First-principles data

bcc cobalt
functional: r²SCAN
compression modulus: 209 GPa
experiment: Co (hcp, P63/mmc): bulk modulus = 191.4 GPa

GaSiO3 (C2/c)
functional: r²SCAN
compression modulus: 58 GPa

Y2Te (I4/mmm)
functional: r2SCAN+rVV10
compression modulus: 65 GPa

YRh3 intermetallic (P63/mmc)
functional: r²SCAN
compression modulus: 181 GPa

Ag2CdSiSe3S (Pmn21)
functional: r²SCAN
compression modulus: 54 GPa

Hg2Cd3SeS4 (I-4m2)
functional: r2SCAN+rVV10
compression modulus: 59 GPa

BaAg2SiS4 (I222)
functional: r2SCAN+rVV10
compression modulus: 52 GPa

Co5Pt (C2/m)
functional: r²SCAN
compression modulus: 204 GPa

CoPdSn4 intermetallic (P4/mmm)
functional: r²SCAN
compression modulus: 88 GPa

Zr6ON (P-31c)
functional: r²SCAN
compression modulus: 137 GPa

Li2Zn3F8 (C2/m)
functional: r²SCAN
compression modulus: 61 GPa

FeSi-type manganese monosilicide
functional: r²SCAN
compression modulus: 189 GPa
experiment: bulk modulus = 164 GPa

Ba7Al13 intermetallic (P-3m1)
functional: r²SCAN
compression modulus: 39 GPa

thallium manganese selenide (TlMn2Se4) (P2/m)
functional: r²SCAN
compression modulus: 33 GPa

Zn2(BO3)(OH) (P21)
functional: r²SCAN
compression modulus: 29 GPa

ZrBi intermetallic (Cmcm)
functional: r²SCAN
compression modulus: 89 GPa

calcium nickel silicide (CaNi2Si) (P63/mmc)
functional: r²SCAN
compression modulus: 89 GPa

titanium aluminum nitride (Ti4AlN2) (Cmcm)
functional: r²SCAN
compression modulus: 185 GPa

magnesium cadmium selenide (MgCdSe2) (Pna21)
functional: r2SCAN+rVV10
compression modulus: 52 GPa

titanium vanadium carbide (TiVC2) (R-3m)
functional: GGA-PBEsol
compression modulus: 299 GPa

rubidium bismuth sulfide (RbBiS2) (R-3m)
functional: r2SCAN+rVV10
compression modulus: 44 GPa

Hg2Ge2Sb3P (C2)
functional: r2SCAN+rVV10
compression modulus: 55 GPa

scandium zinc nitride (Sc2ZnN) (Cmcm)
functional: r²SCAN
compression modulus: 115 GPa

TbPt2Cu3 intermetallic (P6/mmm)
functional: r²SCAN
compression modulus: 157 GPa

Pr5GeSi2 (I4/mcm)
functional: GGA-PBEsol
compression modulus: 60 GPa

indium tin oxide (InSnO3) (P-31m)
functional: r²SCAN
compression modulus: 99 GPa

strontium beryllium nitride (SrBe2N2) (I4/mcm)
functional: r²SCAN
compression modulus: 113 GPa

MnAl2O4 spinel (Fd-3m)
functional: r2SCAN+U
compression modulus: 199 GPa
experiment: bulk modulus = 200 GPa (single crystal, Brillouin scattering)

lanthanum uranium oxide (La6UO12) (R-3)
functional: r²SCAN
compression modulus: 127 GPa

Th2Tl (I4/mcm)
functional: r²SCAN
compression modulus: 70 GPa

Fe3Pd8 intermetallic (I4/mmm)
functional: r²SCAN
compression modulus: 180 GPa

α-zinc pyrovanadate (C2/c)
functional: r2SCAN+rVV10
compression modulus: 61 GPa
experiment: bulk modulus = 58 GPa (powder, synchrotron XRD under pressure)